DFT results

Formula  Space group  System  Functional  Remark  Highest phonon wavenumber at q = 0 (without LO–TO splitting) [1/cm]  measured
SiGe  I212121, no. 24  -  DFT-PBEsol  without LO-TO splitting  472  Si0.5Ge0.5 (diamond-type random alloy, Fd-3m): highest zone-centre phonon = 490 cm⁻¹ (film, 300 K, Raman scattering)
AgGa7  Fm-3m, no. 225  -  DFT (r2SCAN)  without LO-TO splitting  157  -
MoCl6  P-31m, no. 162  external pressure of 1.5 GPa  r2SCAN+D3(BJ)  without LO-TO splitting  397  -
Na4BaBi2  R-3m  -  hybrid DFT (HSE06)  without LO-TO splitting  187  -
W3Si4  I4/mmm  +1.12% shear strain between [110] and [001]  DFT-PBEsol  without LO-TO splitting  439  -
cubic perovskite KTO  -  (110) biaxial strain, ε = -0.75%  DFT-PBEsol  without LO-TO splitting  560  unstrained KTaO3 (Pm-3m): highest zone-centre phonon = 546 cm⁻¹ (single crystal, 300 K, hyper-Raman scattering)
vanadium(III) sulfide (V2S3)  R-3c, no. 167  external pressure of 4 GPa  DFT (r2SCAN)  without LO-TO splitting  450  -
MgHgZnSe3  P3m1, no. 156  -  Hartree-Fock  without LO-TO splitting  300  -
SrAl3Si  I4mm, no. 107  -  DFT-PBEsol  without LO-TO splitting  374  -
GeV3C3Sn  Amm2, no. 38  -  PET-MAD-S 1.6 (machine-learned potential)  without LO-TO splitting  664  -
Sr2LaTaSe6  R-3, no. 148  -  DFT-PBEsol  without LO-TO splitting  240  -
SrSnTeO6  P312, no. 149  -  hybrid DFT (HSE06)  without LO-TO splitting  708  -
MoSi2-type Zr2Pd  I4/mmm, no. 139  +3% shear, axes [110] and [001]  hybrid DFT (HSE06)  without LO-TO splitting  237  -
Zr2Zn3Ga  Pmm2, no. 25  -  DFT (r2SCAN)  without LO-TO splitting  261  -
L12 FePt3  Pm-3m, no. 221  [110] axis strained by +3%, remaining dimensions unchanged  DFT-PBEsol  not the ground state; without LO-TO splitting  184  -
ScAlSi  P-62m, no. 189  -  DFT-PBEsol  without LO-TO splitting  357  -
KInO2  R-3m, no. 166  -  DFT-PBEsol  without LO-TO splitting  468  -
Ruddlesden-Popper Ba2ZrO4  I4/mmm, no. 139  external pressure of 9 GPa  DFT (r2SCAN)  without LO-TO splitting  588  -
TiAu4  I4/mmm, no. 139  -  DFT (r2SCAN)  doubtful: it relaxed to a cell whose proportions differ from the given one's by over 8%; without LO-TO splitting  220  -
Ta3Nb5Pt2  Amm2, no. 38  +1.2% shear, axes [010] and [100]  PET-MAD-S 1.6 (machine-learned potential)  without LO-TO splitting  225  -
CaCo3B2  P6/mmm  -  DFT-PBEsol  without LO-TO splitting  647  -
GaSc4N5  Imm2  -  DFT (r2SCAN)  without LO-TO splitting  661  -
Ta2GaC MAX phase  P63/mmc, no. 194  (0001) biaxial strain, ε = +2.4%  DFT-PBEsol  without LO-TO splitting  662  -
Pd3Zn  Pm-3m  +1.5% biaxial strain in the (001) plane, other dimensions held  PET-OMAD-S (machine-learned potential)  without LO-TO splitting  212  -
Pd2Cu2Sn  I4mm  on the lattice of Au2Cu2Sn  MACE-MPA-0 (machine-learned potential)  without LO-TO splitting  141  -
BaPtWO6  P312  -  PET-OMAD-S (machine-learned potential)  without LO-TO splitting  737  -
BeCdHg2Te4  P-42m, no. 111  -  DFT-PBEsol  without LO-TO splitting  405  -
In2Al3P5  I-4m2  at 3 GPa  DFT (LDA)  without LO-TO splitting  465  -
In3Al2P5  I-4m2, no. 119  -  DFT (r2SCAN)  without LO-TO splitting  430  -
SrAlB2O6  R-3, no. 148  -  DFT-PBEsol  without LO-TO splitting  1223  -
TlScCl2F4  C2/m  -  DFT (r2SCAN)  without LO-TO splitting  503  -
RbAg2RhF6  R-3, no. 148  (11-20)-plane biaxial strain: +1.6%, cell clamped out of plane  DFT (r2SCAN)  without LO-TO splitting  505  -